DFT results

LaTeBr (space group P4/nmm) / HSE06 / calculated electronic band gap 1.18 eV
Al2SnSe (space group I-42d), (110)-plane biaxial strain: +2% / r²SCAN / volume per atom 27.7 Å³/atom
Ba2Zn4AlGaSn2 (space group Amm2) / HSE06 / calculated electronic band gap 0.00 eV
K2MgH3F (space group Immm), (001)-plane biaxial strain: +2% / HSE06+BSE / E_b^exc of the direct-exciton ground state 0.880 eV / E_X (lowest bright state) 4.095 eV / refractive index at λ = 589 nm from the Bethe–Salpeter equation 1.876
BiGaO3 (space group R3c) / r²SCAN / calculated E_g^dir 3.802 eV
Cu4TaNb3O12 (space group C2) / PBEsol / polycrystalline shear wave velocity 2.111 km/s / Debye temperature from elastic wave velocities 291.5 K
NbMo2 (space group Cmcm) / PBEsol / formation energy per atom -0.11 eV atom⁻¹
CuIrSiS4 (space group Imma) / r²SCAN (remark: without LO-TO splitting) / highest-frequency Γ mode without LO–TO splitting 464 cm^-1
Al4P2AsSb (space group R3m), under 2 GPa pressure / PBEsol (remark: without LO-TO splitting) / highest-frequency Γ mode without LO–TO splitting 439 cm^-1
ZrSn2S5Se (space group P3m1), +1.6% biaxial strain in the (0001) plane, other dimensions held / SCAN+rVV10 / mean in-plane stress σ_∥ (positive = tensile) 2.526 GPa
Cs2NiF5 (space group P4/mmm) / HSE06 / highest zone-center phonon frequency of the computed cell 586.8 cm^-1 / maximum local spin moment 0.881 μB
delafossite AgAlO2 (space group R-3m) / r2SCANh / calculated electronic band gap 2.63 eV [measured: band gap = 3.2 eV (3-layer polytype, powder, diffuse reflectance)]